First-principles data

1. trigonal Ba1 F6 Ga1 Li1 (space group P$\bar{3}$1c), +0.5% uniaxial strain parallel to [0001]: DFT-PBE volume per atom 15 Å³/atom
2. 19H-SiC, under biaxial strain of +3% in the (0001) plane: PET-MAD-S 1.6+D3(BJ) (machine-learned potential) volume per atom 11 Å³/atom [experiment: unstrained SiC (P3m1): volume 10.34 Å³/atom (diffraction)]
3. tetragonal O6 Pb2 Sc1 Ta1 (space group P4/mmm), P = 8 GPa: DFT (r2SCAN) volume per atom 13 Å³/atom
4. tetragonal O4 Pa1 Y1 (space group I4$_{1}$/amd): r2SCAN+D3(BJ) volume per atom 13 Å³/atom
5. Mg2Sb3AsO12 (space group Cmm2): DFT-PBEsol volume per atom 11 Å³/atom
6. Zr2Nb4C3 (space group P-3m1): PET-OMat-S (machine-learned potential) volume per atom 15 Å³/atom
7. trigonal ordered MgS$_{0.5}$Se$_{0.5}$ (space group P3m1): PET-MAD-S 1.6 (machine-learned potential) volume per atom 24 Å³/atom
8. Zn2As2O7 (space group C2/m), +1% uniaxial strain along [010]: DFT (r2SCAN) volume per atom 12 Å³/atom [experiment: unstrained Zn2As2O7 (C2/c): volume 12.13 Å³/atom (240 K, diffraction)]
9. trigonal Ag1 I2 Rb1 (space group P$\bar{3}$m1), P = 2 GPa: WC volume per atom 34 Å³/atom
10. monoclinic Al3 B2 N6 Y1 (space group Cm): rev-vdW-DF2 volume per atom 11 Å³/atom
11. hexagonal Os (space group P6$_{3}$/mmc): DFT (LDA) volume per atom 14 Å³/atom [experiment: volume 13.99 Å³/atom (diffraction)]
12. cubic Pt1 Si1 Ti1 (space group F$\bar{4}$3m), P = 16 GPa: DFT-PBE volume per atom 16 Å³/atom
13. Ti3CoPd2Ge3 (space group Amm2): MACE-MPA-0 (machine-learned potential) volume per atom 15 Å³/atom
14. cubic O6 Pb2 Sn1 Zr1 (space group Fm$\bar{3}$m): SevenNet-0 (machine-learned potential) volume per atom 14 Å³/atom
15. ScAlTe2H2 (space group Pmm2), at 4 GPa: PET-OMat-S (machine-learned potential) (remark: doubtful: it relaxed to a cell whose proportions differ from the given one's by over 8%) volume per atom 17 Å³/atom
16. tetragonal Ba1 Pd2 Sb2 (space group P4/mmm): DFT (r2SCAN) volume per atom 26 Å³/atom
17. trigonal C2 Ge2 Hf1 Si3 (space group P3m1), P = 3 GPa: DFT-PBE volume per atom 15 Å³/atom
18. Cu2BiMn3O8 (space group P31c): PBE+U volume per atom 12 Å³/atom
19. orthorhombic K2 Mg1 O2 (space group Immm): DFT-PBE volume per atom 19 Å³/atom
20. tetragonal ordered AlSb$_{0.6}$As$_{0.4}$ (space group I$\bar{4}$m2): DFT-PBE volume per atom 27 Å³/atom
21. trigonal C1 Ge2 Si2 Sn1 (space group P3m1), -2% uniaxial strain parallel to [0001]: PET-OMat-S (machine-learned potential) volume per atom 20 Å³/atom
22. Cu3TaTe4 (space group P-43m): DFT (LDA) volume per atom 24 Å³/atom
23. rhombohedral B2 Mn1 Na2 O6 (space group R$\bar{3}$): PBE+U volume per atom 10 Å³/atom
24. α-cristobalite SiO2 (space group P43212), -1% uniaxial strain along [110]: PET-OMat-S (machine-learned potential) volume per atom 15 Å³/atom [experiment: unstrained SiO2 (P41212): volume 14.27 Å³/atom (296 K, diffraction)]
25. hexagonal N1 V1 (space group P6$_{3}$mc), under biaxial strain of +1% in the (0001) plane: DFT-PBE volume per atom 11 Å³/atom [experiment: unstrained N1 V1 (Fm-3m): volume 8.79 Å³/atom (diffraction)]
26. monoclinic N5 Sc3 Y2 (space group C2/m): DFT-PBE volume per atom 13 Å³/atom
27. trigonal H2 Mg4 O5 (space group P$\bar{3}$m1), +1% uniaxial strain parallel to [1$\bar{1}$00]: PBE+D3(BJ) volume per atom 9 Å³/atom
28. ilmenite-type MnTiO$_{3}$: DFT (r2SCAN) volume per atom 11 Å³/atom [experiment: volume 10.89 Å³/atom (diffraction)]
29. orthorhombic ordered GaP$_{0.75}$As$_{0.25}$ (space group Amm2): r2SCAN+D4 volume per atom 21 Å³/atom
30. rhombohedral Ba1 Ga1 Pt1 Zn1 (space group R3m): DFT-PBEsol volume per atom 24 Å³/atom
31. trigonal Ta1 Ti1 (space group P3m1), P = 1.5 GPa: DFT-PBEsol volume per atom 17 Å³/atom
32. Sr2ZnWO6 (space group Fm-3m), at 2 GPa: r2SCAN+rVV10 volume per atom 12 Å³/atom [experiment: Sr2ZnWO6 (Fm-3m) at ambient pressure: volume 12.59 Å³/atom (diffraction)]